Simulation summary

Within HSE06+D3, CTe2 (carbon ditelluride) (Pbcn, no. 60) (2 GPa) is found to have a calculated electronic band gap of 0.59 eV. Ga2AgCuSe4 (Fmm2, no. 42) was studied in PET-OMAD-S (machine-learned potential), where its energy per atom referenced to the I-4 atomic arrangement equals 16.39 meV per atom. Within MACE-MPA-0 (machine-learned potential), Cu2Ag2Pt3 (C2/m, no. 12) is found to have a bulk modulus B of 144 GPa. Within rev-vdW-DF2, NbZr2Hf2S10 (P3m1, no. 156) is found to have an average volume per atom of 21.6 Å³/atom. SnZr3N (Cmcm, no. 63) (in the unit cell of Ti3SnN) was studied in r2SCAN, where its density of states N(E) averaged over approximately E_F ± 0.2 eV equals 0.434 states/eV per atom, its polycrystalline shear modulus in the Voigt-Reuss-Hill approximation equals 104.3 GPa, its E_Hill equals 282.2 GPa, its ν_H equals 0.353, its polycrystalline longitudinal sound velocity equals 7.128 km/s and its polycrystalline shear wave velocity equals 3.398 km/s. Within PET-MAD-S 1.6 (machine-learned potential), Ag3HfRh8 (P3m1) is found to have a lowest zone-center optical phonon frequency (negative if imaginary) of -50.91 1/cm. PtHf3Se8 (P-3m1, no. 164) (biaxial ε_∥ = -4.5%, (0001) plane) was studied in rev-vdW-DF2, where its density of states N(E) averaged over approximately E_F ± 0.4 eV equals 0.189 states/eV per atom, its energy difference ΔE with respect to the unstrained lattice equals 47.33 meV per atom and its average in-plane stress (tensile positive) equals -6.988 GPa. BiCuRb5Sb (R3m, no. 160) was studied in ωB97X, where its calculated electronic band gap equals 4.54 eV. V2FeC2 (Cmc21) was studied in PBEsol, where its density of states N(E) averaged over approximately E_F ± 0.2 eV equals 0.783 states/eV per atom, its spin polarisation near the Fermi level equals -5.76 % and its maximum local spin moment equals 1.001 Bohr magnetons. Within PBEsol, ordered GaP0.8As0.2 (R-3m, no. 166) is found to have an E_form of -0.07 eV/atom. Experiment gives unstrained SnSe (orthorhombic Pnma (layered, black-phosphorus-like)) a hole mass of 0.2 m_e (Shubnikov-de Haas oscillations). Within r²SCAN+rVV10, SnSe (stannous selenide) (P21/m, no. 11) (-3% uniaxial deformation along [100]) is found to have a direction-averaged hole mass m_h (harmonic mean) of 0.111 m0, an energy difference ΔE with respect to the unstrained lattice of 1.308 meV per atom and a uniaxial normal stress (compression negative) of -0.524 GPa. body-centered cubic aluminium was studied in AM05, where its density of states N(E) averaged over approximately E_F ± 0.2 eV equals 0.413 states/eV per atom and its mean carrier speed at the Fermi energy equals 16.02 10⁵ m/s. In experiments on TiC (Fm-3m), the formation enthalpy is -44.1 kcal/mol (298 K). zinc-blende titanium(IV) carbide was studied in RPA@r²SCAN, where its E_form equals -0.18 eV/atom. Within PBEsol, Al5CuPtNi (P4mm, no. 99) is found to have an average volume per atom of 13.9 Å³/atom. Within PBEsol, Pd2Cs4Te3Se (Cmc21, no. 36) (Cm ordering, 50% unlike pairs) is found to have a static dielectric constant ε_0 of 11.5. Within PBEsol, Pd4Sn2BiSb (F222) is found to have a calculated density of 10.05 g/cm³, a mean distance to the closest neighbouring atom of 2.709 Å, an a-axis length of 6.911 Å, a unit-cell parameter b of 8.574 Å, a length of lattice vector c of 11.09 Å and a mean bond length between the Pd site and its 6 nearest neighbours of 2.760 Å. Cu2Ca2AsSb (Ama2, no. 40) was studied in optPBE-vdW (remark: doubtful: it includes the strain energy of another functional's geometry), where its energy per atom referenced to the P-6m2 atomic arrangement equals -8.658 meV per atom. Within r²SCAN+D3(BJ), N (elemental nitrogen) (Cmcm, no. 63) (1.5 GPa) is found to have an average volume per atom of 16.3 Å³/atom. As measured, In2Te3 (F-43m) at ambient pressure has a volume of 35.18 Å³/atom (diffraction). Within LDA, Bi2Te3-type indium sesquitelluride (R-3m, no. 166) (2 GPa) is found to have an average volume per atom of 28.1 Å³/atom. Co2Sc2Mg3 (C2/m, no. 12) (-1.6% uniaxial deformation along [001]) was studied in PBEsol, where its density of states N(E) averaged over approximately E_F ± 0.2 eV equals 0.702 states/eV per atom, its energy difference ΔE with respect to the unstrained lattice equals 0.627 meV per atom and its uniaxial normal stress (compression negative) equals -0.772 GPa. Within PBE0-1/3+SOC, Rb2I3BrF2 (Cmcm, no. 63) (Amm2 ordering, 50% unlike pairs) is found to have a calculated electronic band gap of 3.52 eV. An atomically thin sheet of PbFI (uniaxial strain ε_yy = +2%, y in-plane and ⊥ shortest lattice vector) was studied in LDA (VWN), where its calculated smallest direct gap equals 2.526 eV. Within r2SCAN, Ti3Ta2 (C2/m, no. 12) is found to have an E_form of 0.10 eV/atom. TiZnCu2S4 (Pmn21, no. 31) was studied in PBEsol, where its direction-averaged hole mass m_h (harmonic mean) equals 0.861 m0.